DFT results

As measured, CdRbCO3F (P-6m2) has an optical gap of 5.05 eV (powder, diffuse reflectance). Within r2SCAN+D4, CdRbCO3F in P-6m2, no. 187 is found to have a calculated minimum direct energy gap of 2.434 eV.

Pt6Ca2Si in C2/m, no. 12 was studied in DFT-HSE06 (remark: doubtful: it includes the strain energy of another functional's geometry), where its formation energy equals -0.9 eV per atom.

Within DFT-r2SCAN, Pb2GeHgTe4 in Cmmm, no. 65 is found to have a mass density of 7.902 g cm⁻³, an average nearest-neighbor distance of 3.098 Å, a unit-cell edge length a of 8.843 Å, a lattice parameter b of 12.78 Å, a lattice parameter c of 4.457 Å and a Ge-site bond length averaged over the 6 nearest neighbours of 3.080 Å.

Within DFT-PBEsol, ordered Ga0.375Al0.625P0.125As0.875 in Pm, no. 6 is found to have a harmonic average of the effective mass of holes over crystal directions of 0.189 m0 and a median photon energy hν for optical transitions of 4.136 eV.

Within vdW-DF2, alpha-KrF2 (under an applied pressure of 1 GPa) is found to have an electron effective mass of 0.96 m0.

GaInS2Se in Cmc21, no. 36 was studied in rev-vdW-DF2, where its harmonic average of the effective mass of holes over crystal directions equals 0.756 m0 and its median photon energy hν for optical transitions equals 4.811 eV.

Within PET-OMat-S (machine-learned potential), PbMgSe2 in R-3m (P-1 order with 50% unlike pairs) is found to have an E − E(C2/m ordering) of -23.87 meV/atom.

Within DFT-r2SCAN, Ba2SnO2S2 in P21/m is found to have a harmonic average of the effective mass of holes over crystal directions of 0.969 m0.

AlIn3NSb3 in P3m1, no. 156 was studied in MS-B86bl, where its formation energy equals 0.2 eV per atom.

InNa5F8 in R-3m, no. 166 (initial structure: C2/m) was studied in sX-LDA, where its calculated minimum direct energy gap equals 6.743 eV and its median photon energy hν for optical transitions equals 15.99 eV.

Within HSEsol, C16H14IN3Te2 in P1 is found to have a calculated minimum direct energy gap of 3.014 eV.

Within SCAN0, CrAlCa2F10 in P-1, no. 2 (under an applied pressure of 6 GPa) is found to have a max. atomic spin moment m_s of 2.862 μ_B.

TaCu2LiSeS3 in Imm2, no. 44 was studied in DFT-HSE06, where its cell volume per atom equals 24 A^3/atom.

Within vdW-DF-cx, SnMnNa2Se4 in I-4, no. 82 is found to have a magnetization M of 0.0 Bohr magnetons per atom.

Within DFT-HSE06, Pd4NiCuSn2 in Pmmm (+3% shear strain between [010] and [001]) is found to have a density of states N(E) averaged over approximately E_F ± 0.2 eV of 0.305 states/eV per atom, an energy relative to the unstrained structure of 2.828 meV/atom and a τ of 2.047 GPa.

Within PET-OMat-S (machine-learned potential), BaCaMnO4 in Fmm2 is found to have a cell volume per atom of 14 A^3/atom.